First-principles data

compound	symmetry	theory	remark	result	expt.
PbHgS2 (lead mercury sulfide)	P3m1	PET-OMat-S (machine-learned potential)	-	volume 27.7 Å³/atom	-
intermetallic Co3Cu3Sn2	Pmmm	PBEsol	-	lattice constant a 3.764 Å; b lattice parameter 3.780 Å; c 7.234 Å; ρ 9.758 g cm⁻³; mean nearest-neighbour distance 2.607 Å; minimum first-shell distance around Sn 2.606 Å	-
Rh2GaAs (rhodium gallium arsenide)	Pmc21	WC	-	calculated bandgap 0.00 eV	-
HfFe2In	P4/mmm	r²SCAN	doubtful	bulk modulus K 106 GPa	-
Co2PdNi9	P4/mmm	EAM (force field)	-	volume 11.3 Å³/atom	-
intermetallic MnAu2In	Pmmm	WC	-	DOS near EF (about ±0.4 eV) 0.507 states/eV per atom; largest atomic spin magnetic moment 3.655 Bohr magnetons	-
C4H6N4O3S2	P-1	rVV10	-	volume 10.6 Å³/atom	volume = 10.81 Å³/atom (100 K, diffraction)
MnGeF6	P-1	PBEsol	-	transverse wave speed cT in a polycrystalline solid 2.485 km/s; Debye temperature derived from elastic moduli 340.5 K	-